The (110) surface of Si3C2Ge [C2221] (4.5 Å film) was studied in HSE03 (remark: doubtful: the step to a band edge, which was taken from another method's bands, may not hold here), where its EA equals 4.22 eV.
Within PBEsol+D3(BJ), 4H-Cu is found to have a cell volume per atom of 10.8 Å³ per atom. In experiments on Cu (Fm-3m), the volume is 11.49 Å³/atom (180 K, diffraction).
Within PET-OMAD-S+D3(BJ) (machine-learned potential), Al2AsSb [Pmn21] is found to have an isotropic shear modulus μ (Hill approximation) of 31.63 GPa, a Young's modulus (Voigt–Reuss–Hill average) of 81.17 GPa, a ν_H of 0.283, a Vickers hardness (empirical model) of 4.776 GPa, a longitudinal wave velocity of the polycrystalline aggregate of 5.014 km s⁻¹ and a S-wave velocity of the polycrystalline material of 2.758 km s⁻¹.
Within r²SCAN, CuPt-ordered Ga2PAs (remark: doubtful: it includes the strain energy of another functional's geometry) is found to have a formation enthalpy of -0.48 eV per atom.